Relaxed structures from a DFT study of Zr on C's site in Si2CN4 (Aea2)

They can include metastable forms and reference structures, such as a clean host or a free molecule. Learned potentials proposed many of the starting structures, and made any amorphous part.

A periodic cell (C11N48Si24Zr), relaxed in r2SCAN with forces of up to 0.16 eV/Å left:
84
Lattice="10.9346 0 0 5.4673 -6.963 -7.2743 5.4673 6.963 -7.2743" pbc="T T T"
C 16.399 -0.005 -14.307
Zr 10.928 0.004 -12.809
N 19.75 -1.045 -12.018
N 13.036 1.042 -12.022
C 13.634 -0.035 -11.924
C 19.16 0.034 -11.911
N 14.092 -1.133 -11.798
N 18.713 1.138 -11.779
Si 13.175 -4.15 -9.706
Si 7.676 -4.101 -9.707
Si 10.438 -2.867 -9.725
Si 15.893 -2.831 -9.705
Si 16.898 2.839 -9.703
Si 11.423 2.858 -9.722
Si 14.177 4.109 -9.707
Si 8.688 4.157 -9.704
N 10.892 -1.214 -9.617
C 10.936 -0.005 -9.573
N 10.979 1.204 -9.594
N 16.29 -1.196 -9.533
C 16.396 0.005 -9.531
N 16.501 1.207 -9.498
N 14.37 -3.159 -8.953
N 8.915 -3.144 -8.961
N 12.945 3.143 -8.964
N 7.486 3.174 -8.955
N 11.649 -3.809 -8.946
N 17.104 -3.772 -8.94
N 10.21 3.799 -8.949
N 15.687 3.787 -8.945
Si 11.473 -4.153 -7.27
Si 8.729 -2.813 -7.28
Si 14.173 -2.768 -7.284
Si 7.68 2.772 -7.288
Si 13.132 2.813 -7.284
Si 10.39 4.143 -7.275
Si 5.902 -4.099 -7.242
Si 15.952 4.107 -7.244
N 13.53 -1.211 -7.09
C 8.309 0.005 -7.077
C 13.549 -0.004 -7.072
N 8.31 1.21 -7.112
N 11.05 -5.768 -6.988
N 8.336 -1.198 -6.992
N 13.539 1.199 -7.002
N 10.813 5.759 -7.003
N 5.275 -5.526 -6.733
N 5.641 5.537 -6.734
N 7.499 -3.773 -6.559
N 15.726 -2.881 -6.563
N 6.129 2.892 -6.566
N 14.358 3.775 -6.559
N 13.003 -3.826 -6.528
N 10.255 -3.164 -6.537
N 11.606 3.155 -6.537
N 8.859 3.821 -6.533
Si 7.584 -4.152 -4.902
Si 10.347 -2.812 -4.854
Si 4.879 -2.743 -4.858
Si 6.046 2.746 -4.862
Si 11.507 2.811 -4.854
Si 8.775 4.131 -4.854
Si 14.271 4.151 -4.901
Si 13.082 -4.13 -4.847
N 10.554 -1.151 -4.58
C 10.926 -0.001 -4.602
N 11.297 1.151 -4.576
N 5.085 -1.14 -4.385
C 5.47 0 -4.433
N 5.854 1.14 -4.389
N 6.12 -3.704 -4.113
N 11.598 -3.716 -4.1
N 8.867 -3.324 -4.102
N 3.402 -3.242 -4.098
N 7.518 3.254 -4.098
N 12.986 3.326 -4.103
N 4.798 3.694 -4.114
N 10.255 3.715 -4.1
N 8.264 -1.226 -2.278
C 2.726 0.026 -2.26
C 8.203 -0.019 -2.27
N 2.635 1.23 -2.282
N 2.836 -1.176 -2.206
N 8.121 1.186 -2.232

A periodic cell (C11N48Si24Zr, charge +2), relaxed in r2SCAN with forces of up to 0.16 eV/Å left:
84
Lattice="10.9346 0 0 5.4673 -6.963 -7.2743 5.4673 6.963 -7.2743" pbc="T T T"
C 16.461 -0.092 -14.285
N 13.72 -1.216 -11.926
C 13.661 -0.012 -11.919
N 13.603 1.19 -11.853
C 19.111 -0.008 -11.769
N 19.316 -1.199 -11.727
N 18.886 1.177 -11.736
Si 14.066 4.182 -9.755
Si 7.641 -4.182 -9.665
Si 13.232 -4.11 -9.661
Si 10.45 -2.919 -9.652
Si 15.882 -2.665 -9.679
Si 11.501 2.701 -9.677
Si 16.946 2.925 -9.719
Si 8.806 4.099 -9.673
N 16.257 -1.02 -9.427
C 11.011 -0.122 -9.391
C 16.295 0.187 -9.417
N 11.251 1.061 -9.41
N 10.78 -1.304 -9.304
N 16.318 1.405 -9.347
N 17.056 -3.735 -8.953
N 15.701 4.07 -8.997
N 11.681 -3.922 -8.936
N 8.934 -3.354 -8.922
N 14.375 -3.06 -8.915
N 13.007 3.157 -8.903
N 7.49 3.267 -8.923
N 10.272 3.647 -8.908
N 16.205 5.426 -8.286
Si 8.749 -2.867 -7.276
Si 7.67 2.808 -7.262
N 5.479 -5.725 -7.166
Si 11.509 -4.233 -7.243
Si 5.954 -4.104 -7.221
Si 14.197 -2.769 -7.215
Si 13.176 2.811 -7.213
Si 10.436 4.052 -7.241
Si 15.869 4.145 -7.203
N 8.418 -1.215 -7.111
C 8.174 -0.034 -7.123
N 7.922 1.15 -7.094
N 11.15 -5.858 -6.961
C 13.699 0.026 -6.952
N 10.843 5.674 -7.015
N 13.713 -1.178 -6.905
N 13.685 1.235 -6.927
N 7.503 -3.779 -6.514
N 13.024 -3.832 -6.507
N 10.272 -3.234 -6.533
N 15.734 -3.057 -6.483
N 11.637 3.07 -6.465
N 6.17 3.236 -6.473
N 8.918 3.712 -6.497
N 14.356 3.871 -6.474
Si 7.679 -4.183 -4.859
Si 10.399 -2.821 -4.884
Si 13.168 -4.156 -4.825
Si 4.978 -2.815 -4.795
Si 6.033 2.797 -4.796
Si 11.461 2.827 -4.772
Si 8.742 4.151 -4.842
Si 14.219 4.153 -4.766
N 10.693 -1.134 -4.694
C 10.853 0.045 -4.559
N 5.686 1.17 -4.557
C 5.526 -0.025 -4.534
N 5.375 -1.216 -4.43
N 10.983 1.229 -4.244
N 6.18 -3.839 -4.068
N 11.654 -3.688 -4.099
N 3.453 -3.193 -4.069
N 8.891 -3.175 -4.11
N 7.566 3.14 -4.066
N 13.013 3.117 -4.068
N 4.811 3.76 -4.062
N 10.277 3.884 -4.078
N 8.067 -1.153 -2.352
C 8.181 0.037 -2.271
C 2.691 -0.06 -2.154
N 3.148 -1.158 -2.143
N 2.1 1.034 -2.1
N 8.466 1.232 -2.114
Zr 10.789 0.541 -1.586

A periodic cell (C11N48Si24Zr, charge -2), relaxed in r2SCAN with forces of up to 0.18 eV/Å left:
84
Lattice="10.9346 0 0 5.4673 -6.963 -7.2743 5.4673 6.963 -7.2743" pbc="T T T"
C 16.409 -0.011 -14.349
Zr 10.81 0.137 -12.841
C 19.579 0.058 -12.05
N 13.051 1.091 -12.014
C 13.613 -0.001 -11.94
N 19.241 -1.213 -11.794
N 14.059 -1.107 -11.823
N 18.707 1.028 -11.789
Si 7.678 -4.127 -9.706
Si 13.185 -4.136 -9.713
Si 10.437 -2.872 -9.747
Si 15.896 -2.782 -9.712
Si 16.919 2.843 -9.698
Si 11.439 2.855 -9.724
Si 8.7 4.138 -9.723
Si 14.204 4.111 -9.7
N 10.871 -1.215 -9.592
C 10.943 -0.009 -9.576
N 11.042 1.198 -9.585
N 16.144 -1.135 -9.494
C 16.346 0.05 -9.484
N 16.481 1.243 -9.381
N 11.669 -3.789 -8.954
N 17.141 -3.66 -8.951
N 8.942 -3.196 -8.96
N 14.388 -3.176 -8.952
N 12.956 3.159 -8.96
N 7.504 3.179 -8.946
N 10.221 3.785 -8.948
N 15.709 3.816 -8.939
Si 11.506 -4.163 -7.278
Si 5.934 -4.024 -7.266
Si 8.78 -2.81 -7.296
Si 14.171 -2.802 -7.273
Si 7.678 2.8 -7.281
Si 13.133 2.808 -7.273
Si 10.403 4.141 -7.274
Si 15.922 4.136 -7.213
N 11.017 -5.772 -7.088
N 8.468 -1.165 -7.082
N 13.502 -1.247 -7.112
C 8.368 0.034 -7.104
C 13.501 -0.04 -7.104
N 8.306 1.238 -7.067
N 13.458 1.162 -7.049
N 10.833 5.752 -7.031
N 5.35 -5.482 -6.899
N 5.556 5.557 -6.68
N 15.734 -2.844 -6.554
N 6.137 2.92 -6.561
N 13.02 -3.861 -6.53
N 7.517 -3.686 -6.543
N 10.284 -3.187 -6.53
N 11.599 3.142 -6.533
N 14.355 3.72 -6.539
N 8.867 3.841 -6.535
Si 7.599 -4.118 -4.901
Si 6.044 2.775 -4.863
Si 8.784 4.165 -4.858
Si 14.206 4.206 -4.869
Si 13.146 -4.322 -4.835
Si 10.405 -2.863 -4.843
Si 4.864 -2.735 -4.846
Si 11.502 2.797 -4.843
N 10.605 -1.198 -4.58
C 10.87 -0.021 -4.612
N 11.11 1.161 -4.594
N 5.094 -1.127 -4.364
C 5.496 0.006 -4.445
N 5.909 1.137 -4.439
N 11.641 -3.762 -4.094
N 6.13 -3.686 -4.114
N 8.897 -3.323 -4.096
N 3.401 -3.236 -4.106
N 13.018 3.117 -4.119
N 7.536 3.269 -4.104
N 4.789 3.666 -4.111
N 10.274 3.767 -4.106
N 8.275 -1.221 -2.307
C 8.204 -0.015 -2.288
N 8.104 1.188 -2.253
N 2.849 -1.194 -2.207
C 2.689 0.002 -2.178
N 2.542 1.198 -2.105

A periodic cell (C11N48Si24Zr, charge -4), relaxed in r2SCAN with forces of up to 0.17 eV/Å left:
84
Lattice="10.9346 0 0 5.4673 -6.963 -7.2743 5.4673 6.963 -7.2743" pbc="T T T"
Zr 12.226 -0.068 -14.299
C 16.393 -0.013 -14.341
C 13.496 0.059 -12.338
N 19.338 -1.215 -11.956
C 19.148 -0.026 -11.923
N 18.928 1.158 -11.812
N 13.915 -1.046 -11.713
N 13.608 1.24 -11.714
Si 7.665 -4.207 -9.677
Si 13.144 -4.146 -9.726
Si 10.401 -2.86 -9.73
Si 15.847 -2.787 -9.706
Si 11.428 2.816 -9.735
Si 16.938 2.816 -9.702
Si 14.189 4.114 -9.688
Si 8.705 4.291 -9.69
N 10.819 -1.224 -9.542
C 10.952 -0.024 -9.547
C 16.402 0.006 -9.45
N 11.064 1.174 -9.473
N 16.734 1.162 -9.462
N 16.107 -1.154 -9.353
N 17.104 -3.658 -8.961
N 8.895 -3.144 -8.964
N 7.487 3.239 -8.953
N 11.631 -3.798 -8.945
N 14.347 -3.209 -8.943
N 12.924 3.191 -8.947
N 10.208 3.742 -8.95
N 15.659 3.654 -8.938
Si 11.463 -4.158 -7.27
Si 5.939 -4.093 -7.276
Si 8.735 -2.803 -7.289
Si 14.175 -2.833 -7.278
Si 7.674 2.819 -7.293
Si 13.058 2.79 -7.284
Si 10.342 4.139 -7.292
N 8.364 1.263 -7.156
Si 15.906 3.998 -7.231
N 13.551 -1.263 -7.086
C 13.466 -0.061 -7.114
C 8.398 0.058 -7.121
N 13.34 1.135 -7.082
N 10.826 5.751 -7.054
N 11.063 -5.778 -7.017
N 5.435 -5.6 -6.977
N 8.478 -1.141 -7.034
N 5.546 5.426 -6.79
N 6.114 2.793 -6.551
N 12.989 -3.849 -6.521
N 7.494 -3.671 -6.525
N 10.257 -3.173 -6.526
N 15.706 -2.961 -6.548
N 11.555 3.171 -6.52
N 14.33 3.632 -6.529
N 8.817 3.874 -6.529
Si 7.67 -4.19 -4.862
Si 4.909 -2.791 -4.853
Si 14.203 4.088 -4.884
Si 13.14 -4.165 -4.833
Si 10.382 -2.81 -4.842
Si 6.029 2.747 -4.838
Si 11.431 2.864 -4.824
Si 8.68 4.338 -4.832
N 5.326 -1.185 -4.554
N 10.818 -1.181 -4.616
C 10.939 0.021 -4.612
N 11.045 1.221 -4.575
C 5.522 -0.007 -4.455
N 5.767 1.164 -4.299
N 6.132 -3.753 -4.113
N 11.608 -3.785 -4.109
N 3.401 -3.179 -4.1
N 8.855 -3.093 -4.109
N 7.516 3.229 -4.109
N 12.946 3.214 -4.097
N 4.767 3.703 -4.118
N 10.213 3.832 -4.108
N 3.098 -1.059 -2.278
N 2.674 1.198 -2.265
C 8.231 -0.013 -2.175
N 8.051 1.178 -2.232
N 8.394 -1.206 -2.083
C 2.428 -0.018 -1.787

A periodic cell (C11N48Si24Zr, charge -3, atomic moments summing to 0.6 μB), relaxed in r2SCAN with forces of up to 0.20 eV/Å left:
84
Lattice="10.9346 0 0 5.4673 -6.963 -7.2743 5.4673 6.963 -7.2743" pbc="T T T"
Zr 12.301 -0.075 -14.316
C 16.38 0.001 -14.335
C 13.485 0.046 -12.25
N 19.344 -1.212 -11.939
C 19.147 -0.024 -11.92
N 18.924 1.16 -11.826
N 13.882 -1.079 -11.725
N 13.586 1.247 -11.74
Si 7.66 -4.176 -9.68
Si 13.137 -4.155 -9.717
Si 10.4 -2.851 -9.73
Si 15.842 -2.786 -9.703
Si 11.427 2.82 -9.726
Si 16.939 2.816 -9.707
Si 14.192 4.118 -9.682
Si 8.702 4.253 -9.701
N 10.812 -1.217 -9.53
C 10.944 -0.018 -9.537
C 16.395 0.008 -9.459
N 11.063 1.181 -9.473
N 16.736 1.161 -9.474
N 16.082 -1.148 -9.365
N 17.101 -3.659 -8.962
N 8.893 -3.145 -8.961
N 12.928 3.187 -8.95
N 11.623 -3.796 -8.948
N 14.342 -3.206 -8.947
N 7.488 3.238 -8.949
N 15.664 3.655 -8.94
N 10.207 3.758 -8.949
Si 5.943 -4.111 -7.281
Si 11.458 -4.146 -7.273
Si 8.733 -2.792 -7.287
Si 14.174 -2.83 -7.28
Si 7.669 2.813 -7.287
Si 13.077 2.802 -7.282
Si 10.351 4.144 -7.286
N 8.37 1.266 -7.152
Si 15.922 4.002 -7.238
N 13.598 -1.246 -7.068
C 13.504 -0.045 -7.093
C 8.384 0.06 -7.118
N 13.376 1.152 -7.061
N 11.038 -5.763 -7.01
N 5.491 -5.647 -7.016
N 8.441 -1.141 -7.032
N 10.796 5.765 -7.05
N 5.649 5.42 -6.852
N 12.983 -3.839 -6.525
N 7.498 -3.684 -6.529
N 10.255 -3.159 -6.527
N 15.703 -3.006 -6.545
N 6.109 2.787 -6.547
N 11.568 3.181 -6.519
N 14.342 3.671 -6.532
N 8.818 3.878 -6.532
Si 7.661 -4.159 -4.864
Si 4.906 -2.801 -4.857
Si 14.209 4.098 -4.879
Si 13.131 -4.168 -4.84
Si 10.382 -2.802 -4.843
Si 6.023 2.734 -4.836
Si 11.433 2.863 -4.827
Si 8.679 4.293 -4.836
N 5.296 -1.19 -4.556
N 10.805 -1.175 -4.605
C 10.929 0.027 -4.605
N 11.044 1.227 -4.565
C 5.503 -0.014 -4.455
N 5.744 1.158 -4.291
N 6.132 -3.755 -4.11
N 11.605 -3.78 -4.112
N 3.4 -3.192 -4.102
N 8.857 -3.107 -4.104
N 7.515 3.211 -4.106
N 12.953 3.206 -4.101
N 4.774 3.709 -4.12
N 10.214 3.838 -4.11
N 3.069 -1.078 -2.308
C 8.228 -0.016 -2.167
N 2.648 1.214 -2.205
N 8.042 1.174 -2.215
N 8.398 -1.208 -2.081
C 2.441 -0.028 -1.864

A periodic cell (C11N48Si24Zr, charge +1, atomic moments summing to 0.7 μB), relaxed in r2SCAN:
84
Lattice="10.9346 0 0 5.4673 -6.963 -7.2743 5.4673 6.963 -7.2743" pbc="T T T"
C 16.397 -0.001 -14.301
Zr 10.929 0.001 -12.713
N 19.784 -1.026 -12.018
N 13.007 1.026 -12.022
C 13.617 -0.049 -11.927
C 19.178 0.051 -11.922
N 14.048 -1.157 -11.816
N 18.751 1.16 -11.807
Si 13.168 -4.155 -9.702
Si 7.689 -4.108 -9.712
Si 10.437 -2.856 -9.717
Si 15.889 -2.831 -9.705
Si 16.902 2.837 -9.703
Si 11.422 2.853 -9.714
Si 14.166 4.113 -9.713
Si 8.692 4.16 -9.701
N 10.903 -1.21 -9.613
C 10.935 -0.002 -9.56
N 10.967 1.206 -9.59
N 16.302 -1.2 -9.511
C 16.398 0.003 -9.519
N 16.494 1.207 -9.49
N 11.642 -3.81 -8.95
N 17.098 -3.805 -8.954
N 14.367 -3.164 -8.954
N 8.909 -3.132 -8.967
N 12.95 3.134 -8.966
N 7.489 3.174 -8.955
N 10.216 3.805 -8.951
N 15.692 3.812 -8.955
Si 11.455 -4.152 -7.274
Si 5.929 -4.113 -7.271
Si 8.719 -2.816 -7.283
Si 14.168 -2.784 -7.286
Si 7.688 2.787 -7.289
Si 13.14 2.817 -7.284
Si 10.403 4.149 -7.276
Si 15.927 4.118 -7.271
N 13.623 -1.2 -7.056
C 8.256 -0.005 -7.055
C 13.602 0.006 -7.051
N 8.226 1.2 -7.072
N 11.035 -5.763 -6.981
N 8.302 -1.208 -6.985
N 13.563 1.21 -6.992
N 10.823 5.761 -6.993
N 5.288 -5.61 -6.769
N 5.633 5.615 -6.771
N 7.497 -3.809 -6.56
N 14.359 3.812 -6.56
N 12.985 -3.816 -6.533
N 10.243 -3.156 -6.54
N 15.716 -2.999 -6.548
N 6.141 3.003 -6.549
N 11.616 3.155 -6.54
N 8.873 3.813 -6.534
Si 7.594 -4.166 -4.892
Si 13.076 -4.108 -4.853
Si 4.883 -2.764 -4.852
Si 10.347 -2.806 -4.859
Si 6.041 2.764 -4.853
Si 11.51 2.805 -4.858
Si 8.783 4.109 -4.855
Si 14.263 4.166 -4.893
N 10.556 -1.15 -4.571
C 10.928 0 -4.596
N 11.299 1.15 -4.569
C 5.468 -0.001 -4.491
N 5.818 1.15 -4.45
N 5.12 -1.152 -4.45
N 6.112 -3.744 -4.12
N 11.592 -3.723 -4.1
N 8.869 -3.327 -4.102
N 3.399 -3.232 -4.097
N 7.522 3.24 -4.096
N 12.987 3.331 -4.102
N 4.808 3.736 -4.121
N 10.264 3.721 -4.1
N 8.256 -1.228 -2.267
C 2.738 0.026 -2.259
C 8.19 -0.021 -2.263
N 2.656 1.231 -2.271
N 2.835 -1.176 -2.205
N 8.108 1.182 -2.217

A periodic cell (C11N48Si24Zr, charge +3, atomic moments summing to 0.7 μB), relaxed in r2SCAN with forces of up to 0.28 eV/Å left:
84
Lattice="10.9346 0 0 5.4673 -6.963 -7.2743 5.4673 6.963 -7.2743" pbc="T T T"
C 16.47 -0.1 -14.273
N 13.707 -1.22 -11.948
C 13.652 -0.016 -11.937
N 13.594 1.186 -11.874
C 19.124 0 -11.758
N 19.342 -1.188 -11.702
N 18.885 1.183 -11.738
Si 14.06 4.181 -9.758
Si 7.637 -4.176 -9.672
Si 13.235 -4.121 -9.665
Si 15.88 -2.652 -9.689
Si 11.504 2.691 -9.665
Si 16.935 2.927 -9.713
Si 8.806 4.094 -9.663
Si 10.455 -2.931 -9.647
N 16.247 -1.012 -9.423
C 11.027 -0.136 -9.39
C 16.283 0.195 -9.41
N 11.274 1.046 -9.413
N 10.792 -1.317 -9.301
N 16.302 1.413 -9.337
N 15.698 4.094 -8.995
N 11.685 -3.94 -8.935
N 17.061 -3.715 -8.949
N 8.933 -3.362 -8.921
N 14.378 -3.068 -8.915
N 13.011 3.155 -8.899
N 7.482 3.272 -8.921
N 10.27 3.636 -8.904
N 16.194 5.436 -8.29
Si 8.766 -2.858 -7.28
Si 7.66 2.809 -7.263
Si 11.513 -4.244 -7.24
Si 5.979 -4.088 -7.233
Si 14.184 -2.762 -7.223
Si 13.178 2.82 -7.208
Si 10.435 4.044 -7.237
Si 15.865 4.162 -7.203
N 5.488 -5.704 -7.143
N 8.401 -1.217 -7.121
C 8.152 -0.036 -7.129
N 7.89 1.145 -7.099
N 10.84 5.667 -7.015
N 11.175 -5.869 -6.938
N 13.773 -1.164 -6.884
C 13.735 0.041 -6.936
N 13.704 1.248 -6.908
N 7.51 -3.768 -6.514
N 13.023 -3.818 -6.502
N 10.276 -3.24 -6.533
N 15.721 -3.103 -6.475
N 11.636 3.061 -6.46
N 6.165 3.259 -6.473
N 8.915 3.703 -6.499
N 14.353 3.893 -6.475
Si 7.676 -4.184 -4.854
Si 10.395 -2.823 -4.884
Si 13.156 -4.149 -4.819
Si 4.97 -2.834 -4.778
Si 6.036 2.804 -4.804
Si 11.459 2.824 -4.768
Si 8.74 4.147 -4.848
Si 14.221 4.16 -4.764
N 10.684 -1.132 -4.707
C 5.525 -0.029 -4.587
C 10.846 0.045 -4.555
N 5.701 1.163 -4.615
N 5.357 -1.219 -4.487
N 10.978 1.224 -4.214
N 6.178 -3.843 -4.06
N 11.649 -3.683 -4.091
N 3.449 -3.196 -4.06
N 8.886 -3.179 -4.112
N 7.564 3.14 -4.066
N 13.012 3.126 -4.07
N 4.808 3.743 -4.056
N 10.274 3.888 -4.082
N 8.04 -1.157 -2.363
C 8.177 0.028 -2.27
N 3.162 -1.152 -2.146
C 2.689 -0.061 -2.149
N 2.084 1.03 -2.092
N 8.487 1.22 -2.107
Zr 10.793 0.54 -1.599

A periodic cell (C11N48Si24Zr, charge +2), relaxed in r2SCAN with forces of up to 0.33 eV/Å left:
84
Lattice="10.9346 0 0 5.4673 -6.963 -7.2743 5.4673 6.963 -7.2743" pbc="T T T"
C 16.223 0.109 -14.318
N 13.648 -1.122 -12.059
N 19.372 -1.112 -11.954
C 19.174 0.077 -11.942
N 18.982 1.266 -11.879
C 13.664 0.075 -11.75
N 13.641 1.261 -11.596
Si 7.639 -4.124 -9.782
Si 13.119 -4.134 -9.674
Si 10.363 -2.816 -9.705
Si 15.878 -2.844 -9.671
Si 11.394 2.819 -9.664
Si 16.889 2.776 -9.732
Si 8.663 4.151 -9.704
Si 14.156 4.174 -9.664
N 10.668 -1.173 -9.454
C 16.463 -0.06 -9.454
N 16.559 1.141 -9.49
N 16.378 -1.263 -9.365
C 10.813 0.024 -9.425
N 10.95 1.223 -9.338
N 17.062 -3.925 -8.965
N 14.339 -3.141 -8.954
N 7.475 3.138 -8.958
N 12.921 3.183 -8.953
N 15.657 3.702 -8.958
N 10.192 3.876 -8.958
N 11.599 -3.753 -8.944
N 8.855 -3.245 -8.941
Si 6.038 -4.328 -7.274
Si 11.472 -4.063 -7.265
Si 8.712 -2.853 -7.272
Si 14.238 -2.8 -7.272
Si 7.641 2.728 -7.295
Si 13.05 2.826 -7.277
Si 15.824 4.005 -7.291
Si 10.295 4.251 -7.288
N 6.426 -6.012 -7.036
N 11.187 -5.743 -6.99
N 8.278 -1.245 -7.021
N 14.055 -1.132 -6.987
C 8.188 -0.047 -7.029
C 13.681 0.021 -7.007
N 8.122 1.161 -6.979
N 13.315 1.177 -6.975
N 10.195 5.971 -7.042
Zr 7.49 6.269 -6.993
N 5.789 5.394 -6.866
N 7.52 -3.835 -6.477
N 12.96 -3.681 -6.52
N 15.703 -3.398 -6.529
N 10.221 -3.161 -6.511
N 6.104 3.004 -6.524
N 11.547 3.348 -6.542
N 14.309 3.768 -6.545
N 8.74 3.87 -6.543
Si 13.107 -4.083 -4.856
Si 4.932 -2.881 -4.883
Si 11.403 2.921 -4.877
Si 14.182 4.206 -4.884
Si 7.662 -4.09 -4.768
Si 10.378 -2.735 -4.84
N 5.417 -1.264 -4.764
Si 5.946 2.753 -4.801
Si 8.66 4.145 -4.818
C 5.516 -0.068 -4.665
C 10.898 0.093 -4.674
N 11.024 1.294 -4.658
N 10.781 -1.108 -4.636
N 5.625 1.128 -4.515
N 6.113 -3.841 -4.074
N 11.586 -3.739 -4.106
N 3.387 -3.088 -4.105
N 8.845 -3.058 -4.087
N 7.462 3.19 -4.081
N 12.908 3.311 -4.133
N 4.73 3.755 -4.101
N 10.183 3.869 -4.1
N 2.68 1.173 -2.576
C 2.686 0.005 -2.35
C 8.206 0.018 -2.107
N 8.035 1.211 -2.141
N 2.67 -1.179 -1.957
N 8.377 -1.174 -2.001

A periodic cell (C11N48Si24Zr, charge +1, atomic moments summing to 0.7 μB), relaxed in r2SCAN with forces of up to 0.35 eV/Å left:
84
Lattice="10.9346 0 0 5.4673 -6.963 -7.2743 5.4673 6.963 -7.2743" pbc="T T T"
C 16.228 0.106 -14.305
N 13.581 -1.096 -12.067
N 19.378 -1.132 -11.995
C 19.167 0.055 -11.964
N 18.96 1.242 -11.882
C 13.632 0.108 -11.791
N 13.641 1.296 -11.637
Si 7.628 -4.113 -9.772
Si 13.106 -4.151 -9.675
Si 10.36 -2.834 -9.72
Si 15.854 -2.84 -9.665
Si 11.377 2.824 -9.669
Si 16.882 2.768 -9.728
Si 8.636 4.149 -9.689
N 16.612 1.116 -9.564
Si 14.157 4.153 -9.633
N 10.681 -1.185 -9.502
C 16.455 -0.07 -9.461
C 10.811 0.015 -9.47
N 10.936 1.215 -9.386
N 16.314 -1.261 -9.312
N 17.059 -3.885 -8.962
N 10.169 3.867 -8.951
N 11.592 -3.759 -8.937
N 8.856 -3.238 -8.94
N 14.323 -3.163 -8.947
N 7.451 3.141 -8.939
N 12.896 3.175 -8.941
N 15.634 3.625 -8.933
Si 6.05 -4.277 -7.26
Si 11.452 -4.064 -7.256
Si 8.712 -2.812 -7.273
Si 14.22 -2.816 -7.266
Si 7.623 2.712 -7.269
Si 13.012 2.802 -7.267
Si 15.85 3.912 -7.25
Si 10.264 4.248 -7.279
N 8.314 -1.189 -7.09
C 8.312 0.011 -7.075
N 6.325 -5.939 -7.039
N 11.149 -5.726 -6.97
N 14.001 -1.152 -6.989
C 13.608 -0.007 -7.015
N 13.211 1.138 -6.99
N 8.34 1.219 -7.008
N 10.267 5.949 -7.033
Zr 7.268 6.262 -7.01
N 5.638 5.385 -6.92
N 7.514 -3.735 -6.465
N 12.948 -3.701 -6.514
N 15.687 -3.369 -6.522
N 10.222 -3.125 -6.505
N 6.07 2.804 -6.521
N 11.513 3.333 -6.532
N 14.298 3.682 -6.534
N 8.699 3.902 -6.541
Si 13.094 -4.101 -4.851
Si 4.91 -2.877 -4.875
Si 11.375 2.941 -4.861
Si 14.179 4.175 -4.897
Si 7.658 -4.046 -4.784
Si 10.373 -2.72 -4.827
N 5.358 -1.256 -4.753
Si 5.945 2.691 -4.802
Si 8.623 4.181 -4.823
N 10.792 -1.093 -4.615
C 5.506 -0.078 -4.563
C 10.887 0.112 -4.636
N 10.992 1.315 -4.6
N 5.662 1.097 -4.313
N 6.107 -3.816 -4.071
N 11.578 -3.732 -4.101
N 3.37 -3.11 -4.09
N 8.844 -3.038 -4.065
N 7.452 3.191 -4.079
N 12.887 3.322 -4.124
N 4.721 3.716 -4.111
N 10.156 3.906 -4.099
N 2.659 1.18 -2.571
C 2.667 0.012 -2.336
C 8.207 0.001 -2.085
N 8.028 1.193 -2.14
N 2.644 -1.176 -1.958
N 8.384 -1.189 -1.969

A periodic cell (C11N48Si24Zr, charge -1, atomic moments summing to 0.6 μB), relaxed in r2SCAN with forces of up to 0.17 eV/Å left:
84
Lattice="10.9346 0 0 5.4673 -6.963 -7.2743 5.4673 6.963 -7.2743" pbc="T T T"
C 16.45 -0.03 -14.266
C 13.651 0.012 -11.879
N 13.527 1.212 -11.86
N 18.995 1.155 -11.852
N 13.803 -1.184 -11.825
C 19.153 -0.038 -11.808
N 19.282 -1.237 -11.688
Si 10.441 -2.909 -9.65
Si 15.828 -2.734 -9.659
Si 11.478 2.788 -9.666
Si 16.973 2.79 -9.661
Si 14.24 4.163 -9.651
Si 7.584 -4.17 -9.621
Si 13.227 -4.235 -9.632
Si 8.759 4.148 -9.649
N 10.744 -1.256 -9.358
N 15.97 -1.073 -9.43
C 10.968 -0.068 -9.419
C 16.457 0.025 -9.447
N 11.194 1.122 -9.418
N 16.952 1.121 -9.413
N 11.668 -3.886 -8.913
N 17.097 -3.574 -8.885
N 8.936 -3.373 -8.901
N 14.346 -3.142 -8.891
N 7.508 3.281 -8.886
N 12.955 3.256 -8.906
N 15.665 3.554 -8.905
N 10.241 3.723 -8.894
Si 8.746 -2.857 -7.256
Si 15.952 4.146 -7.265
N 5.564 5.689 -7.288
Si 11.507 -4.178 -7.225
Si 5.888 -3.98 -7.179
Si 14.165 -2.727 -7.228
N 8.436 -1.195 -7.161
Si 7.692 2.819 -7.231
Si 13.179 2.875 -7.237
Si 10.42 4.113 -7.226
C 8.305 0.004 -7.132
C 13.568 0.044 -7.058
N 8.199 1.204 -7.067
N 13.524 -1.162 -7.05
N 13.588 1.249 -7.008
N 10.817 5.74 -7.013
N 11.145 -5.801 -6.91
N 5.265 -5.463 -6.901
N 13.013 -3.786 -6.476
N 7.478 -3.699 -6.477
N 10.261 -3.216 -6.494
N 15.714 -2.807 -6.47
N 6.171 3.055 -6.475
N 11.646 3.162 -6.468
N 8.906 3.79 -6.471
N 14.391 3.821 -6.471
Si 13.161 -4.175 -4.813
Si 7.646 -4.125 -4.828
Si 10.407 -2.853 -4.817
Si 4.927 -2.748 -4.767
Si 6.046 2.789 -4.795
Si 11.471 2.816 -4.795
Si 14.233 4.122 -4.79
Si 8.733 4.156 -4.799
N 10.839 -1.214 -4.595
C 10.926 -0.011 -4.607
N 11.017 1.194 -4.52
C 5.494 -0.005 -4.369
N 5.693 1.178 -4.426
N 5.279 -1.184 -4.232
N 6.135 -3.782 -4.062
N 11.633 -3.816 -4.07
N 8.878 -3.15 -4.075
N 4.815 3.751 -4.054
N 10.269 3.822 -4.06
N 3.411 -3.178 -4.045
N 7.56 3.146 -4.039
N 13.011 3.092 -4.046
C 8.074 -0.059 -2.316
N 3.05 -1.113 -2.15
C 2.537 -0.035 -2.096
N 8.427 1.174 -2.06
N 8.785 -1.113 -2.047
N 1.937 1.048 -1.994
Zr 10.605 0.263 -1.064
